Simulation summary

When Li2YRhO4 (space group P2/m) is calculated with SevenNet-l3i5 (machine-learned potential), the average volume per atom is 10.9 A^3/atom. When AsBa2PY2 (space group Imma) is calculated with GGA-PBEsol, the average volume per atom is 34.0 A^3/atom. When BeSe4Zn3 (space group I-42m) is calculated with HSE06 hybrid DFT, the average volume per atom is 21.5 A^3/atom. When C2HgN2 (space group I-42d) (at p = 2 GPa) is calculated with optPBE-vdW, the average volume per atom is 18.7 A^3/atom. When C2HgN2 (I-42d) at ambient pressure is measured, the volume is 20.64 Å³/atom (diffraction). When La2O6SnSr (space group R-3) (under uniaxial strain of -3% in the [11-20] direction) is calculated with WC, the average volume per atom is 15.5 A^3/atom. We ran AM05 on Ag2Ni3Sn2 (space group R-3m) and found that its average volume per atom is 15.3 A^3/atom. When SeSr6Te5 (space group C2/m) is calculated with r²SCAN+D3(BJ)-ATM, the average volume per atom is 35.9 A^3/atom. We ran BEEF-vdW on Se5Sn3Te (space group P3m1) and found that its average volume per atom is 30.5 A^3/atom. We ran SCAN+rVV10 on As4HgSc4Se (space group R3m) and found that its average volume per atom is 28.2 A^3/atom. We ran GGA-PBEsol on Ge3Pb2Si (space group Cm) (at p = 2 GPa) and found that its average volume per atom is 26.6 A^3/atom. We ran HSE06 hybrid DFT on Nb3Pd2 (space group I4/mmm) (+3% biaxial strain parallel to (001)) and found that its average volume per atom is 17.0 A^3/atom. When CaGa2S2Te2 (space group C2) is calculated with r2SCAN meta-GGA, the average volume per atom is 29.1 A^3/atom. When In3Ta (space group I4/mmm) is calculated with BEEF-vdW, the average volume per atom is 21.6 A^3/atom. We ran PET-OMAD-S+D3(BJ) (machine-learned potential) on CsMg2Zn2As3 (space group Pmmm) and found that its average volume per atom is 22.7 A^3/atom. When zinc-blende CdSe (space group F-43m) is calculated with GGA-PBEsol, the average volume per atom is 28.1 A^3/atom. In experiments on CdSe (P63mc), the volume is 28.05 Å³/atom (diffraction). When Cs3KLi2P2 (space group Pm) is calculated with r²SCAN+D4, the average volume per atom is 33.4 A^3/atom. We ran HSE12s on SbInO3 (space group R3c) (remark: doubtful) and found that its average volume per atom is 15.6 A^3/atom. We ran GGA-PBEsol on MgLa2HfO6 (space group R3) and found that its average volume per atom is 12.9 A^3/atom. We ran SevenNet-0 (machine-learned potential) on SrRuNi (space group Imma) and found that its average volume per atom is 18.5 A^3/atom. When PdSnTi6 (space group Pm-3) is calculated with PET-OMAD-S (machine-learned potential), the average volume per atom is 16.3 A^3/atom. We ran HSE06+D3(BJ) on S3SeSn2 (space group P-3m1) and found that its average volume per atom is 22.5 A^3/atom. When Al6As5Sb (space group C222) is calculated with GGA-PBEsol, the average volume per atom is 23.9 A^3/atom. We ran HSE06 hybrid DFT on AlBIr4Tl4 (space group C2/m) and found that its average volume per atom is 17.5 A^3/atom. We ran r2SCAN meta-GGA on Au8Sc2TiZr (space group I4/mmm) and found that its average volume per atom is 18.1 A^3/atom.